Simulation summary

Compound  Space group  System  Method  Remark  Volume [Å³/atom]  measured
AlInSb$_{2}$  Amm2, No. 38  -  PW91  doubtful: it relaxed to a cell whose proportions differ from the given one's by over 8%  27.0  -
Fe2PtPd  P4/mmm  -  MACE-MPA-0 (machine-learned potential)  -  14.1  -
GeHf$_{2}$O$_{8}$Si  I-4, No. 82  -  SevenNet-l3i5 (machine-learned potential)  -  10.2  -
BeHgS$_{2}$  P3m1, No. 156  -  LDA  -  18.2  -
CGeSn$_{2}$  P6$_{3}$mc, No. 186  -  LDA  -  20.8  -
MoSi2-type AlAu$_{2}$  I4/mmm, No. 139  -  PBE  -  16.8  -
T1-phase NaNbO$_{3}$  Cmcm, No. 63  -4.5% biaxial strain in the (001) plane  PBEsol  -  11.0  unstrained NaNbO3 (Pbcm): volume = 11.89 Å³/atom (diffraction)
GeSi  Imm2, No. 44  -  PBEsol  -  21.4  -
Al$_{8}$Cu$_{4}$Lu  I4/mmm, No. 139  +1% biaxial strain in the (001) plane  PET-MAD-S 1.6 (machine-learned potential)  -  14.9  -
O$_{5}$TaV  P2$_{1}$/m, No. 11  +1.5% biaxial strain in the (010) plane  PET-OMat-S (machine-learned potential)  -  13.6  unstrained O5TaV (Pnma): volume = 16.19 Å³/atom (diffraction)
2H-S$_{2}$Sn  P-3m1, No. 164  -2.4% biaxial strain in the (0001) plane  r2SCAN+D3(BJ)  -  22.3  -
TaNO  C2/m  +3% biaxial strain in the (001) plane  PBEsol  -  13.9  unstrained TaNO (C2/m): volume = 13.51 Å³/atom (diffraction)